Simulation summary

According to PBEsol, trigonal Al3 As1 P2 (P3m1, No. 156) has a lowest optical phonon frequency at Γ (imaginary shown as negative) of 74.99 cm^-1 and an average high-frequency dielectric constant of 8.678.
According to LAK, orthorhombic Ca1 Ir2 Mn5 (Amm2, No. 38) has a N(E) within ~0.2 eV of EF of 0.562 states/eV per atom, a spin polarization near EF of -41.08 % and a maximum spin magnetic moment on a single atom of 3.980 Bohr magnetons.
According to PBE, CsLiCoF4 (P4/mmm) has a volume of 17.0 Å^3/atom.
At the r2SCAN level, In3As2Sb (I-4m2) shows a bulk elastic modulus of 52 GPa.
According to r2SCAN, hexagonal Mo1 S2 Se2 V1 (P-6m2, No. 187) has a theoretical energy gap of 0.00 eV.
At the PBE level, monoclinic Nb1 Ru2 Si2 Zr1 (Pm, No. 6) ([100] axis strained uniaxially by +1%) shows a N(E) within ~0.4 eV of EF of 0.653 states/eV per atom, an E(ε) − E(0) of 0.915 meV per atom and a uniaxial stress (tension positive) of 1.982 GPa.
According to r2SCAN, tetragonal Cr3 Re1 (P4/mmm, No. 123) (remark: doubtful: the reference from which the result counts may be unsound) has a ΔEf of 0.21 eV per atom.
At the PBEsol level, rhombohedral Ni₃TeO₆ (nickel orthotellurate) (R3, No. 146) (FM spin arrangement) shows a volume of 10.2 Å^3/atom. Measurements on Ni3TeO6 (R3) find a volume of 10.37 Å³/atom (292 K, diffraction).
According to LDA, trigonal C1 Mo1 W1 (P3m1, No. 156) ([1-100] axis strained uniaxially by -3%) has a N(E) within ~0.2 eV of EF of 0.480 states/eV per atom and a Fermi velocity averaged over the Fermi surface of 6.558 10⁵ m/s.
At the HSE06 level, trigonal Al1 In2 N1 Sb2 (P3m1, No. 156) shows a theoretical energy gap of 0.00 eV.
At the PBE level, ScGa3N4 (Pm-3m) shows a lowest optical phonon frequency at Γ (imaginary shown as negative) of 142.1 cm^-1.
According to PBEsol, W2TeO9 (Cmmm) (-3.6% uniaxial strain along [001]) has a volume of 14.4 Å^3/atom.
At the SevenNet-0 (machine-learned potential) level, tetragonal Cr1 Nb1 O10 S2 (P4, No. 75) shows a bulk elastic modulus of 40 GPa.
According to PBE, InAlN2 (R3m) (on the lattice of InGaN2) has an electron effective mass of 0.09 m_e.
At the PBE level, cubic sodium niobate shows a bulk elastic modulus of 182 GPa. When NaNbO3 (Pbcm) is measured, the bulk modulus is 157.5 GPa (298 K).
At the PET-OMAD-S (machine-learned potential) level, monoclinic Mo4 Ta1 Ti1 (P2/m, No. 10) ((001) plane strained biaxially by -0.75%) shows an E(ε) − E(0) of 1.671 meV per atom and an average in-plane stress (σxx + σyy)/2 (tensile > 0) of -2.229 GPa.